Calculated properties

C14H10N4O4 (space group P-1) was studied in r2SCAN+D3(BJ) (remark: doubtful), where its average electron effective mass equals 4.36 mₑ. Cu3 Fe6 Ni2 Pd1 (space group P4/mmm) (biaxially strained by -0.75% in the (001) plane) was studied in HISS, where its computed VBM–CBM gap equals 0.0 eV. Bi2WO6 (bismuth tungstate) (space group C2/m) (uniaxially strained by -4.5% along [010]) was studied in AK13, where its computed smallest direct gap equals 2.509 eV. Cu2 Ga2 Hf1 Zr1 (space group P-6m2) (P-6m2 site ordering, fraction of unlike pairs = 25%) was studied in DFT-r2SCAN, where its ρ_calc equals 9.127 g cm⁻³, its average nearest-neighbor distance equals 2.560 angstrom, its lattice parameter a equals 4.202 angstrom and its c-axis lattice parameter equals 25.51 angstrom. Ag3 Co2 Cu4 In1 (space group Amm2) was studied in DFT-r2SCAN, where its density of states within about 0.2 eV of the Fermi energy equals 0.428 states/eV per atom, its degree of spin polarisation around E_F equals -25.56 % and its maximum site-projected spin moment equals 1.869 μ_B. Cd1 Cl6 Ge1 (space group R-3) (at the lattice parameters of CdSnCl6) was studied in DFT-PBEsol, where its bulk elastic modulus equals 17 GPa. Ba1 Ga1 Pd2 (space group Pmmn) was studied in DFT-PBEsol, where its lowest zone-center optical phonon frequency (negative if imaginary) equals 52.37 1/cm. Within PBEsol+DMFT, CoPd2Ni9 (space group P4/mmm) is found to have a computed VBM–CBM gap of 0.0 eV. Co2 Fe3 Mn1 Pt4 (space group Pmm2) was studied in DFT-HSE06, where its density of states within about 0.2 eV of the Fermi energy equals 0.281 states/eV per atom, its degree of spin polarisation around E_F equals -32.21 % and its maximum site-projected spin moment equals 3.914 μ_B. Within DFT-PBEsol, sigma-phase Ta2Al (biaxially strained by -1.2% in the (001) plane) is found to have a mean atomic volume of 16 Å³/atom. Fe5 Pt2 Rh1 (space group I4/mmm) was studied in MACE-MPA-0 (machine-learned potential), where its bulk elastic modulus equals 204 GPa. Within RS-DDH, KCN (space group R3m) is found to have a computed VBM–CBM gap of 9.1 eV. Within r2SCAN+rVV10, Ba1 Fe4 P4 Y1 (space group P4/mmm) (at 3 GPa) is found to have a computed VBM–CBM gap of 0.0 eV. Within r2SCAN+D3(BJ), ZnIn2Se4 (zinc indium selenide) (space group R3m) is found to have a directionally averaged hole effective mass (harmonic mean) of 0.228 mₑ. Experimentally, unstrained AuCu (P4/mmm) has a volume of 14.39 Å³/atom (diffraction). Within r2SCAN+SOC, L10 AuCu (space group P4/mmm) (-3% biaxial strain in the (100) plane) is found to have a mean atomic volume of 14 Å³/atom. Co1 Ga8 Ni3 Sc4 (space group Cm) was studied in HSEsol, where its computed VBM–CBM gap equals 0.0 eV.